{"compound": "orthorhombic BeSiN2", "space_group": "Pna21", "system": "(100) surface, 7.5 Å film", "method": "WC", "remark": "doubtful: it includes the strain energy of another functional's geometry", "surface energy [J/m²]": 2.76}
{"compound": "GaAlNP", "space_group": "Pmc2₁", "method": "DFT (PBEsol)", "incompressibility [GPa]": 122}
{"compound": "NaAgGa₂S₄", "space_group": "I4̄", "method": "DFT (PBEsol)", "calculated largest energy gap near the Fermi level [eV]": 1.681, "calculated E_gap (HOMO-LUMO) [eV]": 1.681}
{"compound": "V₅Mo(100) surface", "space_group": "Cmmm", "system": "8.5 Å film", "method": "r2SCAN meta-GGA", "vacuum work function [eV]": 4.78}
{"compound": "ScZr₂Fe", "space_group": "P4mm", "system": "hafnium on the zirconium site (Hf_Zr) (13-fold site), 1 in 16", "method": "HSE06 hybrid DFT", "D(E) averaged from about 0.4 eV below to about 0.4 eV above E_F [states/eV per atom]": 0.540}
{"compound": "hexagonal Ge₂Bi₂Te₅", "space_group": "P3̄m1", "system": "arsenic on the tellurium site (As_Te) (next to 3 Bi and 3 Ge), 1 in 20", "method": "SevenNet-0 (machine-learned potential)", "remark": "doubtful: it includes the strain energy of another functional's geometry", "substitution energy E_sub [eV]": 0.76}
{"compound": "Y₄AlSe₂(010) surface", "space_group": "Cmcm", "system": "13.2 Å film", "method": "r2SCAN+SOC", "D(E) averaged from about 0.2 eV below to about 0.2 eV above E_F [states/eV per atom]": 0.853}
{"compound": "β-Li₃TaO₄", "space_group": "C2/c", "system": "rhenium on the tantalum site (Re_Ta), 1 in 4", "method": "DFT-LDA", "remark": "doubtful: it includes the strain energy of another functional's geometry", "substitution energy E_sub [eV]": 6.00}
{"compound": "ordered Cd₀.₁₂₅Zn₀.₈₇₅S₀.₈₇₅Se₀.₁₂₅", "space_group": "P3m1", "system": "bromine on the selenium site (Br_Se), 1 in 4", "method": "HSE06 hybrid DFT", "calculated E_gap (HOMO-LUMO) [eV]": 0.000}
{"compound": "Sb", "space_group": "Imma", "method": "rev-vdW-DF2", "atomic volume [Å^3/atom]": 31.0, "observed": "Sb (R-3m): volume = 30.20 Å³/atom (diffraction)"}
{"compound": "AgAlSTe", "space_group": "Cc", "method": "DFT (PBEsol)", "directional harmonic mean hole mass ⟨1/m_h*⟩⁻¹ [m_0]": 0.318, "arithmetic mean of the Voigt and Reuss shear moduli [GPa]": 19.20, "Hill-averaged Young's modulus [GPa]": 52.02, "Poisson's ratio from the Hill-averaged bulk and shear moduli": 0.354, "longitudinal acoustic velocity (polycrystalline average) [km/s]": 4.163, "aggregate shear-wave velocity V_S [km/s]": 1.977}
{"compound": "ScCr₂AlS₆", "space_group": "R3", "system": "neutral chromium monovacancy (V_Cr) (site 2 of 2), 30-atom cell", "method": "HSE06 hybrid DFT", "calculated largest energy gap near the Fermi level [eV]": 1.048, "calculated E_gap (HOMO-LUMO) [eV]": 0.000, "total spin moment m_s of the cell [μ_B]": 12, "maximum local spin moment [μ_B]": 3.066}
{"compound": "ordered In₀.₂₅Ga₀.₅Al₀.₂₅P", "space_group": "P1", "system": "neutral indium antisite on the aluminum site (In_Al), 48-atom cell, from the pure elements", "method": "r2SCAN meta-GGA", "formation enthalpy [eV]": 0.83}
{"compound": "Hf₂W₂C₃Si", "space_group": "P6₃/mmc", "method": "vdW-DF-cx", "D(E) averaged from about 0.4 eV below to about 0.4 eV above E_F [states/eV per atom]": 0.355}
{"compound": "MgSeO₃(100) surface", "space_group": "Pnma", "system": "11.8 Å film", "method": "SCAN", "electron affinity [eV]": 3.23}
{"compound": "Hf4GaN2", "space_group": "P21/m", "system": "neutral Hf vacancy (3-fold site), 28-atom cell, from the pure elements", "method": "r2SCAN+D3(BJ)", "remark": "doubtful: it includes the strain energy of another functional's geometry", "formation enthalpy [eV]": 2.41}
{"compound": "Cd₄Zn₂SeS₃Te₂", "space_group": "Cm", "method": "Stillinger-Weber (force field)", "aggregate shear-wave velocity V_S [km/s]": 2.394, "Debye temperature from elastic constants [K]": 268.0}
{"compound": "hexagonal CsAlF₄", "system": "tin on the aluminum site (Sn_Al), 1 in 6", "method": "r2SCAN+D3(BJ)-ATM", "substitution energy E_sub [eV]": 6.93}
{"compound": "Y₈SiBi₃Te₄", "space_group": "R3̄m", "method": "r2SCAN+SOC", "D(E) averaged from about 0.4 eV below to about 0.4 eV above E_F [states/eV per atom]": 0.359}
{"compound": "CV₂", "space_group": "P3̄m1", "system": "oxygen on the carbon site (O_C), 1 in 9", "method": "HISS", "D(E) averaged from about 0.4 eV below to about 0.4 eV above E_F [states/eV per atom]": 0.387}
{"compound": "Sr₂HfS₄(100) surface", "space_group": "Pbam", "system": "14.6 Å film", "method": "HSE12s+SOC", "electron affinity [eV]": 3.30}
{"compound": "MoSi2-type Ti₂Pd", "space_group": "I4/mmm", "system": "arsenic on the titanium site (As_Ti), 1 in 18", "method": "r2SCAN+SOC", "substitution energy E_sub [eV]": -0.42}
{"compound": "pyrite-type LiO₂(001) surface", "system": "12.0 Å film", "method": "r2SCAN-L", "remark": "doubtful: it includes the strain energy of another functional's geometry", "surface energy [J/m²]": -0.19}
{"compound": "YNiGe₂", "space_group": "Cmcm", "method": "r2SCAN meta-GGA", "formation energy per atom [eV/atom]": -0.75}